crystal; symmetry; case; measured; method; remark; result
WRuIrCo; Pmmm, #47; +0.75% strain applied along the [100] axis; -; optB88-vdW; without LO-TO splitting; top zone-centre optical mode 224 cm^-1
Zr5CN4; C2/m; +1% biaxial strain in the (100) plane; -; DFT-PBEsol; -; "near-Fermi-level density of states (DOS, window half-width ≈ 0.2 eV) 0.301 states/eV per atom; strain energy 3.665 meV/atom; avg. in-plane stress (+ = tension) 5.040 GPa"
AuNaTe4; P2/c; -; -; DFT-PBE; -; atomic volume 34 A^3/atom
Ge2SiN4; Cc, #9; (100)-plane biaxial strain: +1.5%; -; DFT-PBEsol; -; electron effective mass 0.29 m₀
cubic KCdF3; Pm-3m, #221; -; -; DFT-PBEsol; -; K0 64 GPa
GaSbTe3; C2/m, #12; -; -; PBE+D3(BJ); -; calculated energy band gap 0.0 eV
Mg2PCl; R3m, #160; -; -; SevenNet-l3i5+D3(BJ) (machine-learned potential); -; K0 53 GPa
Ga2BP3; P3m1; -; -; DFT-r2SCAN; -; formation enthalpy -0.3 eV per atom
CuMnSb; I-4m2, #119; -2% strain applied along the [110] axis; unstrained CuMnSb (cubic half-Heusler, F-43m): ordered moment 3.95 μB (for Mn); DFT-PBE; -; "near-Fermi-level density of states (DOS, window half-width ≈ 0.4 eV) 0.379 states/eV per atom; maximum local spin moment 3.937 Bohr magnetons; strain energy 1.158 meV/atom; axial stress under uniaxial loading (tensile positive) -1.082 GPa"
LaLuO3; P3m1; -; -; SevenNet-l3i5 (machine-learned potential); -; atomic volume 15 A^3/atom
LaScAl2O6; I-42m; -; -; PET-OMat-S (machine-learned potential); -; atomic volume 10 A^3/atom
cubic Rb2SiF6; -; -; -; DFT-r2SCAN; -; calculated energy band gap 8.3 eV
GdRuNiSi2; I-4m2; +2.25% uniaxial strain along [001]; -; LDA (VWN); -; "near-Fermi-level density of states (DOS, window half-width ≈ 0.2 eV) 0.508 states/eV per atom; degree of spin polarisation around EF -2.03 %; maximum local spin moment 6.943 Bohr magnetons"
Al3P2As; P3m1, #156; -; -; GW (G₀W₀@PBE); -; calculated minimum direct energy gap 3.154 eV
TiTaNb2N4; P3m1, #156; -; -; DFT-r2SCAN; -; near-Fermi-level density of states (DOS, window half-width ≈ 0.2 eV) 0.262 states/eV per atom
GeSi2; Imm2, #44; P = 0.5 GPa; -; DFT (LDA); without LO-TO splitting; top zone-centre optical mode 493 cm^-1